Simulation summary

With r²SCAN, we obtain for LiYLuF7 [Amm2] a volume of 16.4 Å³/atom. With SG4, we obtain for RbLi2ScP2 [P-3m1] a volume of 20.2 Å³/atom. Calculations on PtPd3Mn4 [I4/mmm] with HSE06 yield a volume of 15.4 Å³/atom. Calculations on Ti3TaC [Pm-3m] with r²SCAN yield a volume of 15.0 Å³/atom. With PET-OMat-S+D3(BJ) (machine-learned potential), we obtain for KNaPb2Br6 [R3] (+2.4% uniaxial strain along [1-100]) a volume of 35.4 Å³/atom. Calculations on InAl3As2SbP [Pm] with LDA yield a volume of 24.4 Å³/atom. Calculations on KF2 [R-3m] with MACE-MPA-0+D3(BJ) (machine-learned potential) yield a volume of 22.3 Å³/atom. With rigid-ion Morse (force field), we obtain for cobalt metastannate [R-3] a volume of 11.5 Å³/atom. Calculations on In4NP2Sb [P3m1] with r²SCAN yield a volume of 25.1 Å³/atom. With r²SCAN, we obtain for Sc3GeS2 [P-3m1] a volume of 18.9 Å³/atom. Calculations on Cd4SnS3Se2 [Imm2] with r²SCAN yield a volume of 22.1 Å³/atom. Calculations on RbK4CuO2S [P4/mmm] with MS-B86bl yield a volume of 29.2 Å³/atom. Calculations on CuRh2Zn [I-4m2] with SevenNet-0 (machine-learned potential) yield a volume of 13.6 Å³/atom. Calculations on zinc-blende magnesium selenide with MACE-MPA-0 (machine-learned potential) yield a volume of 27.1 Å³/atom. Calculations on Sb2Te2SeS [P-1] with rev-vdW-DF2 yield a volume of 30.5 Å³/atom. Calculations on akimotoite (magnesium metasilicate) [R-3] with MACE-MPA-0 (machine-learned potential) yield a volume of 9.0 Å³/atom. In the lab, it shows a volume of 8.75 Å³/atom (diffraction). Calculations on LaAuGa6 [P4/mmm] (under an applied pressure of 15 GPa) with TM yield a volume of 17.0 Å³/atom. With r²SCAN, we obtain for EuOH [R-3m] (ε_biax = -4.5% in the (0001) plane) a volume of 12.8 Å³/atom. Calculations on InBi [F-43m] with r²SCAN yield a volume of 38.6 Å³/atom. Measurements on InBi (P4/nmm) find a volume of 29.88 Å³/atom (diffraction). With r²SCAN+rVV10, we obtain for Mg4ScAg [P4/mmm] a volume of 21.0 Å³/atom. Calculations on RbKO6 [C2/m] with AM05 yield a volume of 17.8 Å³/atom. Calculations on Cd2Pt3Si [R-3m] with PBEsol yield a volume of 16.4 Å³/atom. With PET-MAD-S 1.6+D3(BJ) (machine-learned potential), we obtain for Cd2HgZnTe4 [P3m1] a volume of 32.9 Å³/atom. With rVV10, we obtain for Sc3VO4Br4 [Fmm2] (under an applied pressure of 6 GPa) a volume of 17.9 Å³/atom.